Task: estimate the PBEsol result for Si3C (space group P-4m2).
Answer: average volume per atom 15 Å³/atom

In the lab, unstrained AlSb (F-43m) shows a volume of 28.86 Å³/atom (diffraction).
Task: estimate the PET-OMat-S (machine-learned potential) result for AlSb (aluminum antimonide) (space group #216) (+2.25% uniaxial strain along [111]).
Answer: average volume per atom 31 Å³/atom

Q: What does LDA give for ordered Ge0.25Si0.75 (space group #156)?
A: The average volume per atom is 20 Å³/atom.

Q: What does revPBE give for C1 Mo1 Ti1 (space group #156)?
A: The average volume per atom is 13 Å³/atom.

Q: What does r²SCAN+rVV10 give for ordered CdS0.5Te0.5 (space group #115)?
A: The average volume per atom is 30 Å³/atom.

Task: estimate the r²SCAN result for L11 PtCu (+3% biaxial strain in the (0001) plane).
Answer: average volume per atom 14 Å³/atom

As measured, NbSb2 (C2/m) has a volume of 22.35 Å³/atom (diffraction).
Q: What does PBEsol give for NbSb2 (niobium diantimonide) (space group #12)?
A: The average volume per atom is 22 Å³/atom.

Task: estimate the PBEsol result for N2 Sc1 Zr1 (space group #123).
Answer: average volume per atom 11 Å³/atom

Task: estimate the PET-MAD-S 1.6 (machine-learned potential) result for B2 N1 P1 (space group #115).
Answer: average volume per atom 9 Å³/atom

Q: What does PET-OMAD-S (machine-learned potential) give for Mg1 S1 Se1 Zn1 (space group #160)?
A: The average volume per atom is 22 Å³/atom.

In the lab, unstrained CaCN2 (R-3m) shows a volume of 14.54 Å³/atom (diffraction).
Q: What does PET-OMat-S (machine-learned potential) give for CaCN2 (calcium cyanamide) (space group #166) (+3% uniaxial strain along [0001])?
A: The average volume per atom is 15 Å³/atom.

In the lab, unstrained AlN (P63mc) shows a volume of 10.43 Å³/atom (diffraction).
Q: What does r²SCAN give for wurtzite aluminum nitride (space group #186) (-1.2% uniaxial strain along [1-100])?
A: The average volume per atom is 10 Å³/atom.